Computed values

DFT-LDA predicts that BP in Fmm2 has an atomic volume of 15.9 Å³/atom. In experiments on BP (F-43m), the volume is 11.77 Å³/atom (diffraction).
SevenNet-l3i5 (machine-learned potential) predicts that WVN2 in P4/mmm has an atomic volume of 9.6 Å³/atom.
GGA-PBEsol gives Ti2AlN MAX phase an atomic volume of 12.9 Å³/atom.
GGA-PBE predicts that BaHf3O6 in P4/mmm has an atomic volume of 14.1 Å³/atom.
PET-OMat-S (machine-learned potential) predicts that FePt2Ni9 in P4/mmm (-2% uniaxial strain along [001]) has an atomic volume of 11.7 Å³/atom.
RPBE predicts that Mg3ZnO4 in P4/mmm has an atomic volume of 10.1 Å³/atom.
PET-OMAD-S (machine-learned potential) predicts that In6TeO12 in R-3 has an atomic volume of 12.5 Å³/atom.
PET-OMAD-S (machine-learned potential) predicts that AgGaSeTe in P4/mmm has an atomic volume of 22.0 Å³/atom.
rev-vdW-DF2 gives GeBi2Sb2S7 in P-3m1 an atomic volume of 24.3 Å³/atom.
rev-vdW-DF2 predicts that Si5C7 in Amm2 (at 2 GPa) has an atomic volume of 12.4 Å³/atom.
r2SCAN meta-GGA predicts that MgCdZn2S4 in Amm2 (+1.2% biaxial strain in the (010) plane) has an atomic volume of 22.0 Å³/atom.
GGA-PBE predicts that GaBSb2 in P-4m2 (at 4 GPa) has an atomic volume of 22.4 Å³/atom.